DFT results

compound	space group	case	theory	remark	result	experimental value
ordered In0.5Al0.5Sb	R3m, #160	temperature: 300	derived from AMSET without the carriers' screening of phonons (r²SCAN's bands fitted to HSE06's, with spin-orbit coupling), and from the phonons' Boltzmann equation (r²SCAN+rVV10)	-	peak p-type ZT at 600 K with the lattice thermal conductivity scaled from 300 K 0.19	-
NaBaBr3	Cmcm	-	r²SCAN	-	lattice thermal conductivity along the a axis at 300 K from the Boltzmann transport equation with r2SCAN 0.77 W/m-K; b-axis κl at T = 300 K obtained by solving the BTE with the r²SCAN functional 0.45 W/m-K; lattice thermal conductivity along the c axis at 300 K (BTE, r2SCAN) 0.77 W/m-K; mean free path above which phonons carry half of the heat at 300 K (Boltzmann transport, r²SCAN) 5.3 nm; average lattice thermal conductivity κL at 300 K without isotope scattering (Boltzmann transport equation, r2SCAN) 0.66 W/m-K; relative weight of four-phonon processes in the scattering of heat-conducting phonons at 300 K (r2SCAN Boltzmann transport) 15.0 %	-
Be2O5Te	C2/c, #15	-	a search for other structures (r²SCAN, from learned potentials' guesses)	-	energy above this phase of the most stable alternative polymorph from a structure search -76 meV atom⁻¹	-
CsBa5Ta4Nb2O18	Pmmm	-	PBEsol	-	density 8.25 g cm⁻³; energy relative to competing phases 13 meV atom⁻¹; N(EF) 0.21 per eV per atom	-
NbO3Ra	Pm-3m, #221	(100) surface	r²SCAN	-	surface energy per unit area 1.2 J m-2	-
O8PdRe2	C222_1, #20	-	G0W0 from r²SCAN, before the exciton	-	calculated G₀W₀ quasiparticle gap (excitonic effects neglected) 3.26 eV	-
NTc7	R-3, #148	spin-orbit: if heavy	r²SCAN with the coupling to phonons	-	linear specific heat coefficient γel (r2SCAN, incl. any SOC correction) 28.22 mJ/(mol K²)	-
chalcopyrite GeSb2Zn	-	(102) surface	r²SCAN	-	surface energy per unit area 0.6 J m-2	-
O6SnTiTl4	P2_1/m, #11	-	r²SCAN+U	-	calculated smallest direct gap 1.69 eV	-
BGaV2	P6_3/mmc, #194	-	PBEsol	-	volume 12 Å^3/atom	-
AsMo7NbSe	P4mm, #99	-	r²SCAN+D4	-	E_form -0.1 eV per atom	-
Hf6Pt7S28Sn	R-3, #148	-	r²SCAN+rVV10	-	calculated E_gap 1.3 eV	-
Zr2V3Al	P63/mmc	(20-21) surface	r²SCAN	-	surface energy per unit area 1.9 J m-2	-
Ra8Hg4Sn3Bi	Pm-3m	-	PBEsol	-	modulus of rigidity (G) 14 GPa; Young's modulus 36 GPa	-
Tl4RaSe7	Pmn21	-	r²SCAN	-	bulk modulus B0 20 GPa	-
Gd2CrTaO7	Imma	-	r²SCAN+U	-	modulus of rigidity (G) 107 GPa; Young's modulus 271 GPa	-
Sc2SeSi	I4_1/amd, #141	-	r²SCAN+rVV10	-	modulus of rigidity (G) 55 GPa; Young's modulus 135 GPa	-
AlNbO4 (aluminium niobate)	I4_1md, #109	temperature: 300	Boltzmann equation in r²SCAN	-	lattice thermal conductivity (κxx + κyy + κzz)/3 at 300 K (r2SCAN, BTE) 6.64 W/m-K; lowest directional κL at 300 K (r2SCAN) 5.50 W/m-K; κL,max/κL,min at 300 K (r2SCAN, BTE) 1.30; average phonon broadening relative to mode frequency at 300 K from the BTE with the r2SCAN functional 3.29 %; wave-like tunneling fraction of the lattice thermal conductivity at 300 K from the Boltzmann transport equation with r2SCAN 10.12 %	AlNbO4 (C2/m): thermal conductivity 2 W/(m K) (polycrystal, 90.6% dense, 298 K, laser flash with DSC heat capacity)
KSnF3	Pnma	-	r²SCAN	-	modulus of rigidity (G) 10 GPa; Young's modulus 27 GPa	-
SiO2 (silicon dioxide)	Ibam, #72	-	r²SCAN	-	E_form -3.0 eV per atom	SiO2 (P3221): formation enthalpy -910.6 kJ/mol, or -3.146 eV/atom (298.15 K, CODATA key value)
WO2 (tungsten dioxide)	C2/c, #15	-	r²SCAN+U	-	net magnetic moment μ 0.7 μB/atom	-
DyMg2S3	P-3m1, #164	(10-11) surface	r²SCAN+rVV10	-	surface energy per unit area 0.9 J m-2	-
Al3Mg	P3m1, #156	-	r²SCAN	-	relative spread of the superconducting gap over the Fermi surface (r2SCAN, with any SOC correction) 31 %; London magnetic penetration depth of the defect-free crystal (r2SCAN plus any SOC correction) 37 nm; clean-limit coherence length (r2SCAN, with any SOC correction) 663 nm; λ⟨ω²⟩ (r2SCAN, with any SOC correction) 271 meV²; logarithmically averaged phonon energy ħω_log 17.7 meV	-
GaAlO3	R3c	-	G0W0 with spin-orbit coupling	-	calculated E_gap 6.9 eV	GaAlO3 (alloy, R-3c): band gap 6.45 eV (film, XPS energy-loss onset)
KScSi	P4/nmm, #129	-	HSE06	-	calculated smallest direct gap 1.31 eV	-
N3ScZr2	P-3m1, #164	-	r²SCAN with the coupling to phonons	-	Sommerfeld constant γ from r2SCAN 6.18 mJ/(mol K²)	-
NbOI2	C2	-	r²SCAN+rVV10	-	E_form -1.5 eV per atom	-
ordered Sn0.25Ge0.25Si0.5	I-42d, #122	(114) surface	r²SCAN	may be polar	surface energy per unit area 1.2 J m-2	-
Ba3LaLu2O9Sc	R3, #146	temperature: 300	HSE06	-	lattice thermal conductivity (LTC) along the highest-LTC direction, HSE06-BTE, 300 K 1.86 W/m-K; isotopically pure mean κL at 300 K (HSE06, BTE) 1.58 W/m-K; 4ph share of the total scattering rate of heat-carrying phonons at 300 K (HSE06 phonon BTE) 16.7 %; MFP below which phonons contribute 50% of κ_lat at 300 K (HSE06, BTE) 36.4 nm; BTE-calculated a-axis lattice thermal conductivity κL at T = 300 K at the HSE06 level 1.44 W/m-K; b-axis lattice thermal conductivity at 300 K (HSE06, phonon BTE) 1.44 W/m-K	-
NaSnCl3 (sodium tin trichloride)	R3c, #161	-	r²SCAN	-	E_form -1.5 eV per atom	-
AlCaCu2	R-3m, #166	(10-17) surface	r²SCAN	-	E_vac − EF 3.4 eV	-
DyF4Na	P3, #143	-	r²SCAN	4f moments left out	net magnetic moment μ 0.0 μB/atom	-